Ag3SbSe4 (space group Pmn21)
functional: the Wannier-Mott model (on r²SCAN's masses and permittivity)
exciton Bohr radius (Wannier-Mott model): 58.1 Å
exciton binding energy Eb (Wannier–Mott model): 0.012 eV

AlCdF5 (space group Immm)
functional: r2SCAN
ε∞: 2.10

BiMgRb (space group P4/nmm)
functional: r²SCAN+rVV10
lowest principal lattice thermal conductivity at 300 K from the phonon Boltzmann equation with r2SCAN force constants: 1.40 W/mK
relative coherence contribution to the lattice thermal conductivity at 300 K (BTE, r2SCAN): 2 %
average frequency-normalised phonon linewidth at 300 K (Boltzmann transport, r2SCAN): 1.1 %
ratio of largest to smallest principal lattice thermal conductivity at 300 K from the phonon Boltzmann equation at the r²SCAN level: 3.02
lattice contribution to the thermal conductivity at 300 K (directional average, single isotope per element, r2SCAN + BTE): 3.36 W/mK
Γ_4ph/Γ_total of heat-carrying phonons at 300 K (r2SCAN, BTE): 18 %

PbLu2C (space group P63/mmc)
functional: r²SCAN+rVV10
ρ: 11.40 g/cm3
energy relative to competing phases: -77 meV per atom
crystal binding energy relative to isolated atoms: 5.71 eV atom⁻¹
DOS at EF: 0.39 per eV per atom

cubic perovskite SnCsCl3
functional: HSE06
calculated direct band gap: 1.14 eV
expt.: optical gap = 2.83 eV (at room temperature, by diffuse reflectance, on a powder)

PdPtAs (space group P-62m)
functional: PBE
volume: 16.4 Å³/atom

LuAgSe2 (space group P212121)
functional: r²SCAN, averaged at 300 K
avg. mh*: 0.62 m0

GaZnPt4Si (space group P4/mmm)
functional: r2SCAN
resistivity ρ at 300 K: 5.4 μΩ-cm